DFT results

r2SCAN+U run on ZnMo4O8 (space group C2) finished: site magnetic moment (max.) = 1.64 Bohr magnetons, saturation magnetic polarisation Js = 0.00 T
r2SCAN run on Ba2MoSnAs4 (space group P21) (remark: the magnetic order is undecided) finished: site magnetic moment (max.) = 1.23 Bohr magnetons, saturation magnetic polarisation Js = 0.09 T, magnitude of the spin polarization at the Fermi level = 20 %, energy advantage of parallel spin alignment over the best alternative arrangement = 0.3 meV per magnetic atom
r2SCAN+U run on iron(III) oxide (Fe2O3) (space group C2/m) finished: site magnetic moment (max.) = 3.96 Bohr magnetons, saturation magnetic polarisation Js = 0.53 T, energy advantage of parallel spin alignment over the best alternative arrangement = -271 meV per magnetic atom; vs observed: Fe2O3 (α, corundum, R-3c): ordered moment 5 μB (for Fe, approximate, neutron diffraction); Fe2O3 (γ, spinel, Fd-3m): saturation magnetisation 0.52 T (293 K)
r2SCAN run on Eu3Cu2Se4 (space group R-3m) (remark: the magnetic order is undecided) finished: site magnetic moment (max.) = 6.84 Bohr magnetons, saturation magnetic polarisation Js = 1.13 T, magnitude of the spin polarization at the Fermi level = 95 %, energy advantage of parallel spin alignment over the best alternative arrangement = 0.0 meV per magnetic atom
r2SCAN+U run on Mo3O5 (space group Pmmm) finished: site magnetic moment (max.) = 1.78 Bohr magnetons, saturation magnetic polarisation Js = 0.00 T, magnitude of the spin polarization at the Fermi level = 0.00 %, energy advantage of parallel spin alignment over the best alternative arrangement = -252 meV per magnetic atom
r2SCAN run on Mn2Co5Sn (space group P4/mmm) finished: site magnetic moment (max.) = 3.56 Bohr magnetons, saturation magnetic polarisation Js = 1.74 T, magnitude of the spin polarization at the Fermi level = 71 %, energy advantage of parallel spin alignment over the best alternative arrangement = 142 meV per magnetic atom
r2SCAN run on kagome CoSn finished: site magnetic moment (max.) = 1.11 Bohr magnetons, saturation magnetic polarisation Js = 0.00 T, magnitude of the spin polarization at the Fermi level = 0.00 %, energy advantage of parallel spin alignment over the best alternative arrangement = -27 meV per magnetic atom
r2SCAN+U run on Na3SrCrW2ReO12 (space group P1) finished: site magnetic moment (max.) = 2.34 Bohr magnetons, saturation magnetic polarisation Js = 0.00 T, energy advantage of parallel spin alignment over the best alternative arrangement = -110 meV per magnetic atom
r2SCAN run on MgTi3O6 (space group R-3) finished: site magnetic moment (max.) = 0.57 Bohr magnetons, saturation magnetic polarisation Js = 0.00 T, energy advantage of parallel spin alignment over the best alternative arrangement = -9 meV per magnetic atom
r2SCAN+U run on MnB4O7 (space group Cmcm) finished: site magnetic moment (max.) = 4.23 Bohr magnetons, saturation magnetic polarisation Js = 0.00 T, energy advantage of parallel spin alignment over the best alternative arrangement = -4 meV per magnetic atom
r2SCAN run on CeMnNi4 (space group F-43m) finished: site magnetic moment (max.) = 4.12 Bohr magnetons, saturation magnetic polarisation Js = 0.71 T, magnitude of the spin polarization at the Fermi level = 49 %, energy advantage of parallel spin alignment over the best alternative arrangement = 100 meV per magnetic atom; vs observed: net moment 0.823 μB/atom (at 2 K, by magnetisation measurements)
HSE06 run on In2MoO5 (space group C2/c) finished: site magnetic moment (max.) = 1.05 Bohr magnetons, saturation magnetic polarisation Js = 0.00 T, energy advantage of parallel spin alignment over the best alternative arrangement = -13 meV per magnetic atom
r2SCAN run on Ti5Ru7Sb3 (space group R3m) (remark: the magnetic order is undecided) finished: site magnetic moment (max.) = 0.08 Bohr magnetons, saturation magnetic polarisation Js = 0.02 T, magnitude of the spin polarization at the Fermi level = 46 %
r2SCAN run on Cu4O (space group C2/m) finished: site magnetic moment (max.) = 0.57 Bohr magnetons, saturation magnetic polarisation Js = 0.00 T, magnitude of the spin polarization at the Fermi level = 0.00 %, energy advantage of parallel spin alignment over the best alternative arrangement = -39 meV per magnetic atom
r2SCAN+rVV10 run on GaCrMoTe4 (space group P-1) finished: site magnetic moment (max.) = 3.16 Bohr magnetons, saturation magnetic polarisation Js = 0.00 T, magnitude of the spin polarization at the Fermi level = 0.00 %, energy advantage of parallel spin alignment over the best alternative arrangement = -11 meV per magnetic atom
r2SCAN run on Co5Ni2In11 (space group C2) (remark: the magnetic order is undecided) finished: site magnetic moment (max.) = 1.74 Bohr magnetons, saturation magnetic polarisation Js = 0.07 T, magnitude of the spin polarization at the Fermi level = 8 %, energy advantage of parallel spin alignment over the best alternative arrangement = -1 meV per magnetic atom
r2SCAN run on AuIrO4 (space group P21/c) finished: site magnetic moment (max.) = 0.27 Bohr magnetons, saturation magnetic polarisation Js = 0.00 T, magnitude of the spin polarization at the Fermi level = 0.00 %, energy advantage of parallel spin alignment over the best alternative arrangement = -9.8 meV per magnetic atom
r2SCAN+U run on CuMgO2 (space group C2/m) finished: site magnetic moment (max.) = 0.68 Bohr magnetons, saturation magnetic polarisation Js = 0.00 T, energy advantage of parallel spin alignment over the best alternative arrangement = -5 meV per magnetic atom
r2SCAN run on Y3MgSn2 (space group P-3m1) finished: site magnetic moment (max.) = 0.33 Bohr magnetons, saturation magnetic polarisation Js = 0.00 T, magnitude of the spin polarization at the Fermi level = 0.00 %, energy advantage of parallel spin alignment over the best alternative arrangement = -16 meV per magnetic atom
r2SCAN+U run on Ni3MnO6 (space group R3) finished: site magnetic moment (max.) = 2.54 Bohr magnetons, saturation magnetic polarisation Js = 0.13 T, energy advantage of parallel spin alignment over the best alternative arrangement = -28 meV per magnetic atom
r2SCAN+U run on TiVO4 (space group P2/m) (remark: the magnetic order is undecided) finished: site magnetic moment (max.) = 0.78 Bohr magnetons, saturation magnetic polarisation Js = 0.17 T
r2SCAN+rVV10 run on Sc3TiMnP5 (space group R3m) finished: site magnetic moment (max.) = 3.40 Bohr magnetons, saturation magnetic polarisation Js = 0.00 T, magnitude of the spin polarization at the Fermi level = 0.00 %, energy advantage of parallel spin alignment over the best alternative arrangement = -93 meV per magnetic atom
r2SCAN run on NaLiCuOF2 (space group P-1) finished: site magnetic moment (max.) = 0.61 Bohr magnetons, saturation magnetic polarisation Js = 0.00 T, energy advantage of parallel spin alignment over the best alternative arrangement = -50 meV per magnetic atom
r2SCAN+U run on ScMoO3 (space group R3c) finished: site magnetic moment (max.) = 1.71 Bohr magnetons, saturation magnetic polarisation Js = 0.00 T, energy advantage of parallel spin alignment over the best alternative arrangement = -38 meV per magnetic atom
r2SCAN+U run on CrTc2O2F7 (space group C2/c) finished: site magnetic moment (max.) = 2.43 Bohr magnetons, saturation magnetic polarisation Js = 0.00 T, energy advantage of parallel spin alignment over the best alternative arrangement = -247 meV per magnetic atom
r2SCAN+U run on CaCu2O3 (space group Pmmn) finished: site magnetic moment (max.) = 0.60 Bohr magnetons, saturation magnetic polarisation Js = 0.00 T, energy advantage of parallel spin alignment over the best alternative arrangement = -121 meV per magnetic atom; vs observed: ordered moment 0.2 μB (for Cu)
r2SCAN run on ScTiCo2 (space group Fm-3m) finished: site magnetic moment (max.) = 1.29 Bohr magnetons, saturation magnetic polarisation Js = 0.21 T, magnitude of the spin polarization at the Fermi level = 75 %
r2SCAN+U run on Cd3Fe9O16 (space group Cc) (remark: the magnetic order is undecided) finished: site magnetic moment (max.) = 4.00 Bohr magnetons, saturation magnetic polarisation Js = 0.00 T, energy advantage of parallel spin alignment over the best alternative arrangement = -64.2 meV per magnetic atom
r2SCAN+rVV10 run on NbAl2C3 (space group P3) finished: site magnetic moment (max.) = 0.13 Bohr magnetons, saturation magnetic polarisation Js = 0.05 T, magnitude of the spin polarization at the Fermi level = 3 %
r2SCAN run on Mn2P (space group P4/nmm) finished: site magnetic moment (max.) = 3.45 Bohr magnetons, saturation magnetic polarisation Js = 0.00 T, magnitude of the spin polarization at the Fermi level = 0.00 %, energy advantage of parallel spin alignment over the best alternative arrangement = -91 meV per magnetic atom; vs observed: Mn2P (hexagonal, P-62m): ordered moment 1.68 μB (for Mn, 4.2 K, Mn II site)
r2SCAN+rVV10 run on Co2NbTe6 (space group P-3m1) (remark: the magnetic order is undecided) finished: site magnetic moment (max.) = 0.60 Bohr magnetons, saturation magnetic polarisation Js = 0.00 T, magnitude of the spin polarization at the Fermi level = 0.00 %, energy advantage of parallel spin alignment over the best alternative arrangement = -1 meV per magnetic atom
r2SCAN+U run on Li5CoO4 (space group Aea2) finished: site magnetic moment (max.) = 2.83 Bohr magnetons, saturation magnetic polarisation Js = 0.00 T, energy advantage of parallel spin alignment over the best alternative arrangement = -2 meV per magnetic atom